Computed values

formula, symmetry, method, result, experimental value
Ag2S, "Cmcm, no. 63", HSE, calculated bandgap energy 1.69 eV, Ag2S (P21/c): band gap 1.0 eV (diffuse reflectance spectroscopy)
ordered In0.5Al0.5N, "Pna2_1, no. 33", r²SCAN, "κL along a at 300 K (BTE, r2SCAN) 49.74 W m-1 K-1; lattice thermal conductivity along the b axis at 300 K (BTE, r2SCAN) 53.87 W m-1 K-1; phonon thermal conductivity along the c axis at 300 K from r2SCAN Boltzmann transport calculations 52.56 W m-1 K-1; cutoff MFP giving half of the total lattice thermal conductivity at 300 K by the BTE with the r2SCAN meta-GGA 596.6 nm; average LTC at 300 K excluding isotope scattering, from r2SCAN Boltzmann transport calculations 52.31 W m-1 K-1; r2SCAN BTE 4ph share of heat-carrying phonon scattering at T = 300 K 2.9 %", -